DFT results

With a constant relaxation time in r²SCAN, we obtain for GaGe2Te (R3m) (temperature: 300, doping: 20) a Seebeck coefficient with 10²⁰ electrons per cm³ at 300 K from the bands alone of -69 μV/K and a Seebeck coefficient with 10²⁰ holes per cm³ at 300 K from the bands alone of 55 μV/K.

Calculations on C₉H (C2/m) with DFT (r2SCAN) (remark: the magnetic order is undecided) yield a largest atomic moment of 0.12 μB, a magnetisation of 0.02 T, a size of the spin polarisation at Fermi level of 6 % and a lead of parallel spins over the best other order of 55 meV per magnetic atom.

With DFT (r2SCAN), we obtain for Be₃AgLuS₅ (R3m) a volume of 17 Å³ per atom.

With DFT (r2SCAN), we obtain for CaGeN2 (I-42d) a density of 4.45 g/cm³ and a cohesive energy of 4.68 eV/atom.

Calculations on CsSbSe₂ (Cc) with DFT (r2SCAN) yield a calculated least direct gap of 2.24 eV.

With DFT (r2SCAN), we obtain for CsSbI₄ (Cmcm) an energy of formation of -0.9 eV per atom.

Calculations on RuIrP (F-43m) with r²SCAN, for the best-conducting or the mean polarisation yield an energy of the lowest plasmon for the best-conducting or the mean polarisation of 22.32 eV.

Calculations on AlTc₂B₂ (P4/mbm) with DFT-PBEsol yield a density of 7.95 g/cm³ and a states at Fermi level of 0.51 per eV per atom.

Calculations on ZnCa₂H₆ (Fm-3m) with DFT (r2SCAN) yield a net moment of 0.0 μB per atom.

Calculations on Sb2AsS2 (C2/m) with r²SCAN+rVV10 yield a net moment of 0.0 μB per atom.

With DFT-PBEsol, we obtain for Heusler CuAuZn2 (Fm-3m) a volume of 14 Å³ per atom. Experiment gives it a volume of 14.38 Å³/atom (diffraction).

Calculations on Tl₃SbS₃ (R3m) with r²SCAN, averaged at 300 K yield a mean hole mass of 0.87 mₑ. As measured, it has a hole mass of 0.88 m_e (heavy holes, 10 K, from exciton line shapes in wavelength-modulated reflection).